orthorhombic ordered W$_{0.25}$Mo$_{0.75}$Te$_2$ (Pmm2) (under uniaxial strain of +2% in the [100] direction) was studied in rev-vdW-DF2, where its cell parameter a equals 3.605 Å, its length of lattice vector b equals 14.01 Å, its unit-cell parameter c equals 6.096 Å, its D$_{calc}$ equals 8.048 g/cm^3, its mean nearest-neighbour distance equals 2.728 Å and its shortest Te–neighbor distance in the first coordination shell equals 2.727 Å. Within PBE, orthorhombic Fe$_7$P$_6$As (Cmc2$_1$) is found to have a cell parameter a of 21.96 Å, a length of lattice vector b of 5.832 Å and a unit-cell parameter c of 5.173 Å. Within PBE, monoclinic NiAl$_5$ (C2/m) (under uniaxial strain of -3% in the [100] direction) is found to have a cell parameter a of 13.71 Å, a length of lattice vector b of 2.902 Å, a unit-cell parameter c of 4.768 Å, a D$_{calc}$ of 3.594 g/cm^3, a mean nearest-neighbour distance of 2.634 Å and a shortest Al–neighbor distance in the first coordination shell of 2.597 Å. Within PBE, KNi4In2 (I4/mcm) is found to have a cell parameter a of 8.111 Å and a unit-cell parameter c of 7.705 Å. trigonal TiO$_2$ (titanium dioxide) (P3$_2$21) (-1.5% biaxial strain parallel to (0001)) was studied in PBEsol, where its cell parameter a equals 5.627 Å, its unit-cell parameter c equals 6.388 Å, its D$_{calc}$ equals 2.272 g/cm^3, its mean nearest-neighbour distance equals 1.805 Å, its shortest Ti–neighbor distance in the first coordination shell equals 1.805 Å and its first-shell Ti bond distance (max.) equals 1.805 Å. Experimentally, unstrained TiO2 (tetragonal) has a density of 4.25 g/cm³ (theoretical (fully dense)). CoAgAl (I4mm) (-1.6% uniaxial strain along [001]) was studied in PBE, where its cell parameter a equals 2.940 Å, its unit-cell parameter c equals 9.675 Å, its D$_{calc}$ equals 7.698 g/cm^3, its mean nearest-neighbour distance equals 2.516 Å, its shortest Al–neighbor distance in the first coordination shell equals 2.398 Å and its first-shell Al bond distance (max.) equals 2.398 Å. Within PBE, rhombohedral LuFeCrO$_4$ (R3m) (under uniaxial strain of +3.6% in the [0001] direction) is found to have a cell parameter a of 3.405 Å, a unit-cell parameter c of 26.08 Å, a D$_{calc}$ of 6.598 g/cm^3, a mean nearest-neighbour distance of 2.030 Å, a shortest O–neighbor distance in the first coordination shell of 1.969 Å and a first-shell O bond distance (max.) of 2.079 Å. Within PBEsol, orthorhombic CdSeO$_3$ (cadmium selenite) (Pnma) is found to have a cell parameter a of 6.282 Å, a length of lattice vector b of 8.086 Å, a unit-cell parameter c of 5.327 Å, a D$_{calc}$ of 5.876 g/cm^3, a mean nearest-neighbour distance of 1.843 Å and a shortest Se–neighbor distance in the first coordination shell of 1.727 Å. As measured, it has a = 6.277, b = 8.085, c = 5.294 Å (298 K, diffraction, on the paper's own axes).